{"compound": "Ca₂Rh₂Zn", "space_group": "Immm, no. 71", "system": "neutral vacancy on the Ca sublattice (VCa)", "method": "DFT (r2SCAN)", "change of the net moment by a vacancy [μB]": 0.00}
{"compound": "Fe9Sn5", "space_group": "P-6m2", "method": "DFT (r2SCAN)", "density [g/cm³]": 8.21, "energy above competing phases [meV/atom]": 81, "cohesive energy [eV/atom]": 4.07, "states at Fermi level [per eV per atom]": 0.44}
{"compound": "α-quartz silica", "method": "derived from the study of a defect (r²SCAN, against HSE06's band edges), and from the study of self-trapping (r²SCAN, with the carrier's self-interaction removed)", "cost of replacing a hole by a proton [eV]": -1.33}
{"compound": "(CO₂)(SO₂F₂)", "space_group": "P-42₁m, no. 113", "method": "r²SCAN+rVV10", "calculated band gap [eV]": 5.8}
{"compound": "AcSc14Te15", "space_group": "P63/mcm", "method": "r²SCAN+rVV10", "volume [Å³/atom]": 26}
{"compound": "Ba₂Y₂Sc₆In₄O₃", "space_group": "I4/mmm, no. 139", "method": "DFT (r2SCAN)", "volume [Å³/atom]": 23}
{"compound": "MgMoN2", "space_group": "P63/mmc", "method": "hybrid DFT (HSE06)", "calculated least direct gap [eV]": 2.38}
{"compound": "YHf2ZrN4", "space_group": "R-3m", "method": "DFT (r2SCAN)", "density [g/cm³]": 9.98, "energy above competing phases [meV/atom]": 30, "cohesive energy [eV/atom]": 7.16, "states at Fermi level [per eV per atom]": 0.28}
{"compound": "WC-type niobium nitride", "space_group": "P-6m2, no. 187", "method": "DFT (r2SCAN)", "magnetic moment [μB/atom]": 0.0}
{"compound": "ScHfTi₂N₄", "space_group": "C2/m, no. 12", "method": "DFT (r2SCAN)", "magnetic moment [μB/atom]": 0.0}
{"compound": "hexagonal strontium nickelate", "space_group": "P6₃/mmc, no. 194", "method": "r²SCAN+rVV10", "formation energy [eV/atom]": -2.0}
{"compound": "MgFeGe₂", "space_group": "Pbam, no. 55", "method": "DFT (r2SCAN)", "shear modulus [GPa]": 42, "Young's modulus [GPa]": 107}
{"compound": "trinickel phosphide (Ni₃P)", "space_group": "I4/m, no. 87", "experiment": "Ni3P (I-4): volume = 10.98 Å³/atom (diffraction)", "method": "DFT (r2SCAN)", "volume [Å³/atom]": 11}
{"compound": "Li₄Zn₃S₅", "space_group": "I-4m2, no. 119", "method": "hybrid DFT (HSE06)", "calculated band gap [eV]": 3.8}
{"compound": "tantalum monoxide (TaO)", "space_group": "Pm-3m, no. 221", "experiment": "TaO (Fm-3m): volume = 10.81 Å³/atom (diffraction)", "method": "DFT-PBEsol", "volume [Å³/atom]": 12}
{"compound": "InGa₂Al₃As₆", "space_group": "C222, no. 21", "method": "DFT (r2SCAN)", "magnetic moment [μB/atom]": 0.0}
{"compound": "rock-salt RbBr", "space_group": "Fm-3m", "experiment": "formation enthalpy = -394.6 kJ/mol (cubic, 298 K)", "method": "r²SCAN+rVV10", "formation energy [eV/atom]": -2.0}
{"compound": "Hf₃MoN₆", "space_group": "Ia-3, no. 206", "method": "DFT (r2SCAN)", "bulk modulus [GPa]": 243}
{"compound": "Ag2GeTe2S", "space_group": "Cmc21", "method": "HSE06+D3", "calculated band gap [eV]": 0.8}
{"compound": "anti-CdCl2-type cesium oxide", "experiment": "band gap = 2.0 eV", "method": "evGW0", "calculated band gap [eV]": 2.8}
{"compound": "HfPbB", "space_group": "P-3m1, no. 164", "method": "revTPSS", "formation energy [eV/atom]": -0.5}
{"compound": "Mg₁₅Ni₁₆CrO₃₂", "space_group": "I4/mmm, no. 139", "method": "r²SCAN+U", "density [g/cm³]": 5.25}
{"compound": "ZrVSi", "space_group": "I4/mmm, no. 139", "method": "DFT (r2SCAN)", "mean energy of a set of vacancies [eV]": 3.17}
{"compound": "Si₃₃C₃₁", "space_group": "Pm, no. 6", "method": "DFT (r2SCAN)", "electronic permittivity by r2SCAN": 6.92}
{"compound": "Zn3As2S2", "space_group": "I41/amd", "system": "(100) surface", "method": "r²SCAN+rVV10", "work function [eV]": 4.8}
{"compound": "Ni₉Si₁₆", "space_group": "Fm-3m, no. 225", "method": "DFT (r2SCAN)", "formation energy [eV/atom]": -0.3}
{"compound": "Be6PbGe5P12", "space_group": "P1", "method": "DFT (r2SCAN)", "volume [Å³/atom]": 18}
{"compound": "LiTeO₃", "space_group": "R3, no. 146", "method": "r²SCAN+rVV10", "formation energy [eV/atom]": -1.5}
{"compound": "Ag₂HgGeTe₂S₂", "space_group": "C2, no. 5", "method": "r²SCAN+rVV10", "volume [Å³/atom]": 26}
{"compound": "MnFe6Hg", "space_group": "P4/nmm", "method": "DFT (r2SCAN)", "calculated band gap [eV]": 0.0}
{"compound": "Tl₂HfO₃", "space_group": "Pnma, no. 62", "method": "r²SCAN+rVV10", "shear modulus [GPa]": 15, "Young's modulus [GPa]": 38}
{"compound": "WFeSi", "space_group": "F-43m, no. 216", "method": "DFT (r2SCAN)", "volume [Å³/atom]": 14}